At the GFN1-xTB (tight binding) level, In4NP3 (space group Pmm2) shows a volume of 24.1 Å3/atom.
At the rVV10 level, Zr3S3Se2Te (space group P3m1, No. 156) (-2.4% (0001) biaxial strain, out-of-plane dimension fixed) shows a D(E) averaged from about 0.2 eV below to about 0.2 eV above EF of 0.237 states/eV per atom, an energy relative to the unstrained structure of 12.11 meV/atom and an average in-plane stress (tensile positive) of -3.486 GPa.
According to rVV10, indium(III) sulfide (space group Cm, No. 8) has a volume of 23.6 Å3/atom. In experiments on In2S3 (R-3c), the volume is 21.83 Å³/atom (diffraction).
At the GGA-PBEsol level, CaAuGe (space group P-6m2) shows a D(E) averaged from about 0.2 eV below to about 0.2 eV above EF of 0.339 states/eV per atom and an avg. Fermi velocity vF of 6.945 10⁵ m/s.
According to GFN1-xTB (tight binding), 3R-NbSe2 (space group R3m) (-0.5% biaxial strain in the (0001) plane) (remark: doubtful: it relaxed to a cell whose proportions differ from the given one's by over 8%) has a D(E) averaged from about 0.2 eV below to about 0.2 eV above EF of 1.482 states/eV per atom, an avg. Fermi velocity vF of 1.254 10⁵ m/s, an energy relative to the unstrained structure of 0.127 meV/atom and an average in-plane stress (tensile positive) of -0.489 GPa.
According to HSE, Rb2Cu2SeTe (space group P-6m2, No. 187) has a crystallographic density Dx of 4.739 g/cm³, a mean nearest-neighbour distance of 2.888 Å, a cell parameter a of 4.391 Å, a lattice constant c of 10.59 Å and an average of the 12 shortest interatomic distances from the Rb site of 3.666 Å.
According to r²SCAN, K2CaCl4 (space group C2/m) (+1% biaxial strain in the (010) plane) has a volume of 29.2 Å3/atom.
At the r²SCAN level, ordered Ge0.75Si0.25 (space group P-4m2, No. 115) shows a volume of 22.1 Å3/atom.
According to HSE, K2CdGeS4 (space group I-4, No. 82) has a volume of 27.6 Å3/atom.
At the r2SCAN+D3(BJ) level, Y2LuF3Br6 (space group C2/m, No. 12) shows an electron effective mass m* of 0.74 m_e.
According to r²SCAN, ordered Sn0.5Si1.5C3 (space group Cm, No. 8) (at 10 GPa) (remark: without LO-TO splitting) has a maximum zone-center phonon frequency (no LO-TO splitting) of 1096 cm^-1.
At the SevenNet-0 (machine-learned potential) level, Ag2Ge2Si2As5P (space group P1, No. 1) (remark: doubtful: it relaxed to a cell whose proportions differ from the given one's by over 8%) shows a ΔHf of -0.03 eV atom⁻¹.
According to HSE03+SOC, LaTaSbO (space group P4/nmm) has a calculated band-gap energy of 0.00 eV.
At the PET-OMat-S (machine-learned potential) level, PbZn4S3Se2 (space group C2/m, No. 12) shows a lowest zone-center optical phonon frequency (negative if imaginary) of -77.79 cm^-1.
At the DFT-LDA level, ordered Mg0.5Zn0.5Lu (space group P4/mmm, No. 123) (at the lattice parameters of MgLa2Zn) shows a D(E) averaged from about 0.2 eV below to about 0.2 eV above EF of 0.973 states/eV per atom and an avg. Fermi velocity vF of 2.914 10⁵ m/s.
At the GGA-PBEsol level, B19 VPt (+1.6% [010] uniaxial strain) shows a volume of 13.9 Å3/atom. Experiment gives unstrained VPt (P4/mmm) a volume of 14.08 Å³/atom (diffraction).
According to r²SCAN, Sr2RuGa (space group R3m, No. 160) has an intrinsic resistivity at 300 K of 24.2 μΩ-cm.
At the DFT-LDA level, Si7C (space group Amm2, No. 38) (-3% (010) biaxial strain, out-of-plane dimension fixed) shows a calculated band-gap energy of 0.00 eV.
According to HSE, LiCu3TiTe4 (space group P-43m, No. 215) (+1.5% (111) biaxial strain) has a calculated band-gap energy of 1.79 eV. Measurements on unstrained LiCu3TiTe4 (P-43m) find a band gap of 1.34 eV (powder, diffuse reflectance).
At the vdW-DF3-opt1 level, 1T-titanium disulfide (-2% [11-20] uniaxial strain) shows a D(E) averaged from about 0.2 eV below to about 0.2 eV above EF of 0.202 states/eV per atom, an avg. Fermi velocity vF of 3.332 10⁵ m/s, an energy relative to the unstrained structure of 3.229 meV/atom and a uniaxial stress (tension positive) of -2.911 GPa.
At the GGA-PBEsol level, double perovskite barium zinc tungstate shows a volume of 13.2 Å3/atom. In experiments on it, the volume is 13.37 Å³/atom (diffraction).
According to DFT-LDA, Y2PdAg (space group P4/mmm) has a lowest zone-center optical phonon frequency (negative if imaginary) of 86.61 cm^-1.
At the r2SCAN+D3(BJ) level, Lu2CCl2 (space group R-3m) (at 3 GPa) shows a cell parameter a of 3.542 Å, a lattice constant c of 26.12 Å, a crystallographic density Dx of 7.600 g/cm³, a mean nearest-neighbour distance of 2.515 Å, a minimum first-shell coordination distance d_min of C of 2.415 Å and a d_max from C to its first coordination shell of 2.415 Å. As measured, Lu2CCl2 (3R, R-3m) at ambient pressure has a = 3.602, c = 27.16 Å.
According to GGA-PBEsol, Rb2ScInI2Br4 (space group P-1, No. 2) has a harmonic average of the effective mass of holes over crystal directions of 0.650 m_e, an isotropic shear modulus μ (Hill approximation) of 4.60 GPa, a Hill Young's modulus EH of 12.52 GPa, a largest normal-mode wavenumber at the simulation cell's Brillouin-zone center of 231.5 cm^-1, a mixing enthalpy with respect to R-3 Rb2ScInI6 and R-3 Rb2ScInBr6 of -5.185 meV/atom and a Poisson's ratio (Voigt–Reuss–Hill average) of 0.360.
At the GGA-PBEsol level, B2 ruthenium monosilicide (remark: without LO-TO splitting) shows a maximum zone-center phonon frequency (no LO-TO splitting) of 239 cm^-1.
According to PET-OMat-S (machine-learned potential), ZrTiAs2 (space group P-6m2) has a ΔHf of -1.02 eV atom⁻¹.
At the r2SCAN+SOC level, VMo2W3 (space group P4/mmm, No. 123) shows a volume of 15.3 Å3/atom.
According to PET-MAD-S 1.6 (machine-learned potential), CsAgF5 (space group C2/m, No. 12) has a bulk modulus of 25 GPa.
According to MACE-MPA-0 (machine-learned potential), Ba2PtAl2 (space group R-3m) has an isotropic shear modulus μ (Hill approximation) of 6.77 GPa, a Hill Young's modulus EH of 17.57 GPa, an elastic constant C11 of 77.21 GPa, an elastic constant C12 of 36.60 GPa, an elastic constant C13 of -1.41 GPa and an elastic constant C33 of 4.24 GPa.
At the PBE0 level, aluminium sulfide (space group Imm2, No. 44) (at the lattice parameters of Al2Se3) shows a calculated band-gap energy of 3.99 eV. As measured, unstrained Al2S3 (wurtzite) has a band gap of 4.1 eV (298 K).
At the HSE level, Rb3Al2GaBi3H3 (space group R3) shows a calculated lowest direct bandgap of 0.880 eV.
According to DFT-LDA, TiTaAgAl5 (space group P4/mmm, No. 123) has a D(E) averaged from about 0.2 eV below to about 0.2 eV above EF of 0.736 states/eV per atom.